Calculated properties

According to PBEsol, Li₄NaF₅ (space group I4/mmm) has a lattice parameter a of 2.984 Å, a c of 20.53 Å, a D_calc of 2.648 g/cm^3, a mean nearest-neighbour (NN) spacing of 1.969 Å, a shortest Li–X distance (X in the first shell) of 1.929 Å and a d_max from Li to its first coordination shell of 2.222 Å.
At the HSE06@PBE level, R-Nb2O5 (space group C2/m) (+2% uniaxial strain along [100], other dimensions held) shows a theoretical minimum vertical band gap of 4.722 eV. As measured, unstrained Nb2O5 (orthorhombic T-phase, Pbam) has a band gap of 3.42 eV (powder, UV-vis spectroscopy).